DFT results

ordered LaSi$_{0.125}$Ge$_{0.875}$ (Cm) by HSE03 => computed band-gap energy 0.0 eV
TiSiO$_4$ (P6$_3$mc) by DFT-HSE06 => computed band-gap energy 5.9 eV
Co$_2$Ag(10$\bar{1}$0) surface (P$\bar{3}$m1), film thickness 6.8 Å by PBEsol+SOC => computed band-gap energy 0.0 eV
Zr$_3$RhNi$_2$Ga$_3$(10$\bar{1}$0) surface (P$\bar{6}$2m), film thickness 6.0 Å by HISS => computed band-gap energy 0.0 eV
ScIrPtZn (F$\bar{4}$3m) by rVV10 => computed band-gap energy 0.0 eV
ZrRhCuZn (F222) by DFT-r2SCAN => computed band-gap energy 0.0 eV
InAl4P5 (I-4), (100) surface, 8.8 Å film by HISS => computed band-gap energy 1.3 eV
ZnInAsTe(11$\bar{2}$0) surface (R3m), film thickness 4.3 Å by HSEsol+SOC => computed band-gap energy 2.3 eV
Ge$_9$C(010) surface (Cm), film thickness 5.8 Å by DFT-r2SCAN => computed band-gap energy 0.0 eV
Nb$_2$Se$_3$ (P3m1) by optB88-vdW => computed band-gap energy 0.0 eV [lab value: Nb2Se3 (P21/m): band gap 0 eV (a metal, no gap)]
PtSeTe(010) surface (P2$_1$/m), film thickness 5.9 Å by LDA+SOC => computed band-gap energy 0.0 eV
Rb$_2$TeSe$_2$ (Cmc2$_1$) by N12-SX => computed band-gap energy 1.6 eV